Computed values

Crystal; Space group; Case; measured; Functional; Result
diindium triselenide; P63mc, #186; -; In2Se3 (R-3m): volume = 27.85 Å³/atom (diffraction); r2SCAN+rVV10; V/N 25.5 Å3/atom
EuTa2WS6; Amm2, #38; temperature: 300; -; HSE06 hybrid DFT; "fraction of the scattering of heat-carrying phonons arising from four-phonon (4ph) processes in an HSE06 Boltzmann transport calculation at 300 K 7.1 %; thermal-conductivity-weighted median phonon mean free path at 300 K from HSE06 BTE calculations 43.5 nm"
Dy12Pb3SnB4; Im-3m; (310) surface; -; r2SCAN meta-GGA; E_surf 1.33 J m-2
magnesium gallate; Pnma, #62; -; -; r2SCAN meta-GGA; "shear modulus G 92 GPa; Young's modulus 238 GPa"
ZnV4O11; C2/m, #12; -; -; r2SCAN meta-GGA; V/N 11.1 Å3/atom
CuGeSi3; P-3m1, #164; gap: HSE06, wavelength: 365, period: 100, width: 30, height: 150; -; Meep, on r2SCAN; "extinction ratio of the wire grid at 365 nm 45.1 dB; transmittance of the wire-grid polariser at a wavelength of 365 nm 54 %"
MgScTi6N8; Fm-3m; -; -; r2SCAN meta-GGA; "shear modulus G 202 GPa; Young's modulus 484 GPa"
MgPtOsS4; Imma, #74; temperature: 300; -; Boltzmann equation in PET-MAD, on a structure that the potential relaxed and DFT didn't; "wave-like tunneling fraction of κ_L at 300 K from the Boltzmann transport equation with a machine learning potential 1.34 %; MLIP-BTE ratio of four-phonon to total scattering for heat-conducting modes at T = 300 K 3.5 %; MFP below which phonons contribute 50% of κ_lat at 300 K (ML potential, BTE) 137.8 nm; BTE-calculated a-axis lattice thermal conductivity κ_L at T = 300 K using a machine learning potential (MLP) 11.26 W/mK; κ_ph,b (300 K, MLIP + BTE) 11.40 W/mK; phonon thermal conductivity along the c axis at 300 K from the BTE with an ML potential 11.82 W/mK"